DFT results

At the r2SCAN+D3 level, fergusonite lanthanum niobate shows a lattice parameter along the a axis of 7.338 Å, a unit-cell parameter b of 11.490 Å, a lattice parameter c of 5.202 Å and a β angle of 130.95 degrees. In experiments on it, a = 5.558, b = 11.529, c = 5.201 Å (monoclinic fergusonite, 300 K, I2/a setting, powder XRD, on the paper's own axes).

According to r2SCAN+D3, hexagonal rhenium diboride in P6_3/mmc has a lattice parameter along the a axis of 2.893 Å and a lattice parameter c of 7.444 Å. In the lab, ReB2 (P63/mmc) shows a = 2.899, c = 7.475 Å (powder, 300 K, X-ray diffraction).

At the r²SCAN level, orthorhombic LuCoC2 in Amm2 shows a lattice parameter along the a axis of 3.446 Å, a unit-cell parameter b of 4.444 Å and a lattice parameter c of 5.915 Å. Measurements on it find a = 3.423, b = 4.489, c = 5.992 Å (orthorhombic CeNiC2-type, 298 K, Amm2 setting, single crystal XRD, on the paper's own axes).

According to revPBE, tetragonal sodium borohydride in P4_2/nmc has a lattice parameter along the a axis of 4.488 Å and a lattice parameter c of 6.019 Å. Experiment gives it a = 4.332, c = 5.869 Å (10 K, neutron powder diffraction).

According to r²SCAN, perovskite gadolinium manganite has a lattice parameter along the a axis of 5.832 Å, a unit-cell parameter b of 7.454 Å and a lattice parameter c of 5.331 Å. Experiment gives GdMnO3 (Pnma) a = 5.318, b = 5.866, c = 7.431 Å (orthorhombic distorted perovskite (Pbnm), single crystal, Pbnm setting, on the paper's own axes).

According to BLYP, m-lanthanum vanadate has a lattice parameter along the a axis of 6.864 Å, a unit-cell parameter b of 7.424 Å, a lattice parameter c of 8.568 Å and a β angle of 125.64 degrees. In experiments on LaVO4 (P21/c), b = 7.283 Å (powder XRD at ambient pressure, on the paper's own axes).

At the r2SCAN+U level, Tl-2212 (Tl-2212) shows a lattice parameter along the a axis of 3.863 Å and a lattice parameter c of 29.902 Å. Experimentally, it has a = 3.855 Å (Tl-2212, tetragonal).

At the BEEF-vdW level, cubic Laves phase cerium dialuminide shows a lattice parameter along the a axis of 7.992 Å. As measured, it has a = 8.05 Å (diffraction).